At the MACE-MPA-0 (machine-learned potential) level, WIn₂B₂ (Imm2, orthorhombic) shows a volume of 15.2 Å³ per atom.
At the DFT (PBEsol) level, HfTa2NbO8 (Imm2) (-3% uniaxial strain along [010]) shows a density of states within about 0.4 eV of the Fermi level of 0.386 states/eV per atom, an energy relative to the unstrained cell of 12.67 meV/atom and a uniaxial stress, positive in tension of -11.20 GPa.
When Ru (P63/mmc) is measured, the volume is 13.57 Å³/atom (diffraction). According to BLYP, bcc Ru has a volume of 14.9 Å³ per atom.
In the lab, MnS (α, Fm-3m) shows an ordered moment of 5 μB (for Mn, 4.2 K). At the AM05 level, MnS (I-4m2, tetragonal) shows a largest spin moment on one atom of 3.996 μB.
Experiment gives AuCu3 (Pm-3m) a formation enthalpy of -29 kJ/mol (320 K). At the DFT (PBE) level, L12 AuCu3 (Pm-3m) shows a formation energy of -0.04 eV per atom.
According to optB88-vdW, WS3 (P-421m) (at 1 GPa) has a theoretical band gap of 0.55 eV.
In the lab, MgSe (NaCl type (B1), Fm-3m) shows a formation enthalpy of -1.41 eV/atom (298 K). At the DFT (PBEsol) level, B4 MgSe shows a formation energy of -1.22 eV per atom.
At the AM05 level, Pb2HfTiO6 (P4mm) (+1.5% biaxial strain in the (100) plane) shows a hole mass (harmonic mean over directions) of 0.570 m_e.
According to DFT (PBE), HfZr₂O₆ (P-3m1, trigonal) (pressurized to 8 GPa) has an electron effective mass of 0.88 electron masses.
According to PBE0@PBE, W₂S₃Te (P3m1, trigonal) (+0.5% axial strain in the [1-100] direction) has a theoretical smallest direct gap of 2.267 eV.
According to DFT (PBE), LuScAl₂O₆ (Fm-3m, cubic) (remark: without LO-TO splitting) has a highest zone-center phonon of 898 cm⁻¹.
At the PET-OMat-S (machine-learned potential) level, Pb2FeNbO6 (P4/mmm) (-1.5% biaxial strain in the (100) plane) shows an energy relative to the unstrained cell of 5.641 meV/atom and a mean in-plane stress, positive in tension of -4.690 GPa.
According to DFT-LDA, rock salt LiCl (pressurized to 4.5 GPa) has a hole mass (harmonic mean over directions) of 1.092 m_e.
At the DFT (PBE) level, rock salt HfC (Fm-3m, cubic) (+1.5% (110) biaxial strain) shows a lowest optical phonon at the zone centre (negative if imaginary) of 391.1 cm⁻¹.
At the PBE+D3(BJ) level, alpha-V₂O₅ (pressurized to 1 GPa) shows a change in volume of -2.191 %.
At the r2SCAN meta-GGA level, Hf₃ZrO₈ (Amm2, orthorhombic) (+1% axial strain in the [001] direction) shows a volume of 11.1 Å³ per atom.
At the PET-OMat-S (machine-learned potential) level, Mg₂CdZnO₄ (P3m1, trigonal) (+3.6% (11-20) biaxial strain) shows an energy relative to the unstrained cell of 18.08 meV/atom and a mean in-plane stress, positive in tension of 6.172 GPa.
Measurements on GaTe0.5Se0.5 (alloy, monoclinic, C2/m) find a band gap of 1.8 eV (nanostructure, photoluminescence). According to HSE06 hybrid DFT, Ga₂TeSe (P-6m2, hexagonal) has a theoretical band gap of 0.90 eV.
According to GFN1-xTB (tight binding), SnSi₅Ge₆ (P-4m2, tetragonal) (shear strain of +2.25% between the [110] and [001] directions) (remark: doubtful: the gap is so narrow that the bands may be inverted) has a hole mass (harmonic mean over directions) of 0.168 m_e.
At the rigid-ion Morse (force field) level, MgSiO3 (C2/m) (+1.5% uniaxial strain along [010]) shows a lowest optical phonon at the zone centre (negative if imaginary) of 154.9 cm⁻¹.
According to PET-MAD-S 1.6 (machine-learned potential), Al₅Sb₃As₂ (I-4m2, tetragonal) has a volume of 26.8 Å³ per atom.
At the DFT (PBE) level, PbVGe2 (R3m) (remark: not the ground state) shows a density of states within about 0.2 eV of the Fermi level of 0.740 states/eV per atom, a mean Fermi velocity of 3.177 10⁵ m/s, a spin polarisation near the Fermi level of 7.90 % and a largest spin moment on one atom of 1.986 μB.
According to GLLB-SC, AlGaO3 (R-3) has an electron effective mass of 0.38 electron masses.
At the DFT-LDA level, Ga₃AlP₃Sb (P3m1, trigonal) (remark: doubtful) shows a shear modulus (Hill average) of 16.73 GPa, a Young's modulus (Hill average) of 46.69 GPa, an elastic constant C11 of 94.95 GPa, an elastic constant C12 of 87.18 GPa, an elastic constant C13 of 33.54 GPa and an elastic constant C33 of 169.8 GPa.